{"compound": "ordered RbCd₀.₅Zn₀.₅F₃", "space_group": "Fm3̄m, no. 225", "system": "substitutional In impurity at the Cd site (In_Cd), 1 in 4", "method": "HSE06", "theoretical max. energy gap near EF [eV]": 4.103, "theoretical HOMO-LUMO energy gap ΔEHL [eV]": 0.654, "net magnetic moment of the simulation cell (spin only) [Bohr magnetons]": 1, "maximum site-projected spin moment [Bohr magnetons]": 0.479}
{"compound": "BeZn3Te4", "space_group": "I-42m", "system": "Bi substituting for Te, 1 in 16", "method": "mBJ", "theoretical max. energy gap near EF [eV]": 2.116, "theoretical HOMO-LUMO energy gap ΔEHL [eV]": 0.000}
{"compound": "Mn1 O6 W1 Zn2", "space_group": "R3, no. 146", "method": "DD-PBE0", "remark": "not the ground state", "theoretical max. energy gap near EF [eV]": 2.176, "theoretical HOMO-LUMO energy gap ΔEHL [eV]": 2.176, "maximum site-projected spin moment [Bohr magnetons]": 4.264}
{"compound": "4H-SiC", "space_group": "P63mc", "measured": "band gap 3.2 eV (4H, scanning tunnelling spectroscopy)", "method": "r2SCAN+rVV10", "theoretical max. energy gap near EF [eV]": 2.566, "theoretical HOMO-LUMO energy gap ΔEHL [eV]": 2.566}
{"compound": "niobium pentoxide", "space_group": "P1̄, no. 2", "system": "substitutional Ga impurity at the Nb site (Ga_Nb), 1 in 8", "measured": "undoped Nb2O5 (Pbam): band gap 3.35 eV (powder, diffuse reflectance)", "method": "HSE06", "remark": "doubtful", "theoretical max. energy gap near EF [eV]": 2.160}
{"compound": "Sr2MnGe2O7", "space_group": "P-421m", "system": "neutral Ge-on-Sr antisite, 48-atom cell", "measured": "undoped Sr2MnGe2O7 (P-421m): band gap 3.5 eV (powder, diffuse reflectance)", "method": "HSE06", "theoretical max. energy gap near EF [eV]": 3.381, "theoretical HOMO-LUMO energy gap ΔEHL [eV]": 3.381, "net magnetic moment of the simulation cell (spin only) [Bohr magnetons]": 20, "maximum site-projected spin moment [Bohr magnetons]": 4.234}
{"compound": "alpha-cadmium diphosphide", "system": "substitutional W impurity at the Cd site (W_Cd), 1 in 8", "measured": "undoped CdP2 (P43212): band gap 2.02 eV (single crystal, 293 K)", "method": "r2SCAN+rVV10", "theoretical max. energy gap near EF [eV]": 0.318, "theoretical HOMO-LUMO energy gap ΔEHL [eV]": 0.318}
{"compound": "Cl1 Lu1 O4 W1", "space_group": "P1̄, no. 2", "system": "substitutional F impurity at the Cl site (F_Cl), 1 in 4", "method": "HISS", "theoretical max. energy gap near EF [eV]": 5.448, "theoretical HOMO-LUMO energy gap ΔEHL [eV]": 5.448}
{"compound": "B4P3As", "space_group": "Amm2", "method": "HSE06", "theoretical max. energy gap near EF [eV]": 1.839, "theoretical HOMO-LUMO energy gap ΔEHL [eV]": 1.839}
{"compound": "Ca2TiO4", "space_group": "Fddd", "system": "neutral Ca interstitial, 28-atom cell", "method": "HSE06", "theoretical max. energy gap near EF [eV]": 3.716, "theoretical HOMO-LUMO energy gap ΔEHL [eV]": 1.258}
{"compound": "Cl6 Li1 Na2 Sc1", "space_group": "R3, no. 146", "system": "neutral Li-on-Sc antisite defect (Li_Sc), 40-atom cell", "method": "DD-RSH-CAM", "remark": "doubtful", "theoretical max. energy gap near EF [eV]": 4.655}
{"compound": "ordered Hg₀.₅Zn₀.₅S₀.₅Te₀.₅", "space_group": "P2, no. 3", "method": "LDA", "theoretical max. energy gap near EF [eV]": 0.408, "theoretical HOMO-LUMO energy gap ΔEHL [eV]": 0.408}
{"compound": "ordered Sn₀.₅Ge₀.₅O₂", "space_group": "Cmmm, no. 65", "system": "substitutional B impurity at the Ge site (B_Ge), 1 in 8", "method": "r2SCAN", "theoretical max. energy gap near EF [eV]": 1.592, "theoretical HOMO-LUMO energy gap ΔEHL [eV]": 0.196}
{"compound": "alpha-vanadium pentoxide", "space_group": "Pmmn, no. 59", "system": "substitutional Mn impurity at the vanadium site (Mn_V), 12.5% Mn", "measured": "undoped V2O5 (Pmmn): band gap 2.23 eV", "method": "HSE06", "remark": "doubtful: it relaxed to a cell whose proportions differ from the given one's by over 8%", "theoretical max. energy gap near EF [eV]": 2.913, "theoretical HOMO-LUMO energy gap ΔEHL [eV]": 2.913, "net magnetic moment of the simulation cell (spin only) [Bohr magnetons]": 2, "maximum site-projected spin moment [Bohr magnetons]": 2.093}
{"compound": "ordered Sc₀.₁₂₅In₀.₇₅Ga₀.₁₂₅N", "space_group": "C2/m, no. 12", "method": "DD-r2SCANH", "theoretical max. energy gap near EF [eV]": 1.438, "theoretical HOMO-LUMO energy gap ΔEHL [eV]": 1.438}
{"compound": "ordered W₀.₂₅Mo₀.₇₅STe", "space_group": "Cm, no. 8", "method": "r2SCAN+D3(BJ)", "theoretical max. energy gap near EF [eV]": 0.608, "theoretical HOMO-LUMO energy gap ΔEHL [eV]": 0.608}
{"compound": "Hg3 S7 Zn4", "space_group": "I4̄m2, no. 119", "system": "substitutional Cl impurity at the S site (Cl_S) (site 2 of 4), 1 in 14", "method": "HSE06", "theoretical max. energy gap near EF [eV]": 1.163, "theoretical HOMO-LUMO energy gap ΔEHL [eV]": 0.000}
{"compound": "ordered ZnSe₀.₅Te₀.₅", "space_group": "Cm, no. 8", "system": "substitutional S impurity at the Te site (S_Te) (site 2 of 3), 1 in 9", "measured": "undoped ZnSe0.5Te0.5 (alloy, F-43m): band gap 2.3 eV", "method": "r2SCANh", "theoretical max. energy gap near EF [eV]": 1.998, "theoretical HOMO-LUMO energy gap ΔEHL [eV]": 1.998}
{"compound": "Ba3 O1 Si1", "space_group": "Imma, no. 74", "measured": "Ba3 O1 Si1 (orthorhombic inverse perovskite, Pnma): band gap 0.62 eV (ceramic, 300 K, diffuse reflectance)", "method": "HSE06", "theoretical max. energy gap near EF [eV]": 0.379, "theoretical HOMO-LUMO energy gap ΔEHL [eV]": 0.379}
{"compound": "yttrium iodide", "system": "neutral missing I atom (v_I) (2-fold site) in a sheet, 32-atom cell", "method": "HSE06", "theoretical max. energy gap near EF [eV]": 1.902, "net magnetic moment of the simulation cell (spin only) [Bohr magnetons]": 1, "maximum site-projected spin moment [Bohr magnetons]": 0.240}
{"compound": "Pb6 S5 Se1", "space_group": "P3̄m1, no. 164", "method": "HSE06", "theoretical max. energy gap near EF [eV]": 0.873, "theoretical HOMO-LUMO energy gap ΔEHL [eV]": 0.873}
{"compound": "alpha-tellurium dioxide", "system": "substitutional Ir impurity at the Te site (Ir_Te), 1 in 8", "measured": "undoped TeO2 (α, P41212): optical gap 3.75 eV", "method": "RS-DDH", "remark": "doubtful", "theoretical max. energy gap near EF [eV]": 1.779, "theoretical HOMO-LUMO energy gap ΔEHL [eV]": 1.779}
{"compound": "As6 B1 Ga5", "space_group": "P1, no. 1", "method": "r2SCAN+D4+SOC", "theoretical max. energy gap near EF [eV]": 0.454, "theoretical HOMO-LUMO energy gap ΔEHL [eV]": 0.454}
{"compound": "Nb1 O4 V1", "space_group": "Pmma, no. 51", "method": "PBE0", "remark": "doubtful", "theoretical max. energy gap near EF [eV]": 2.401}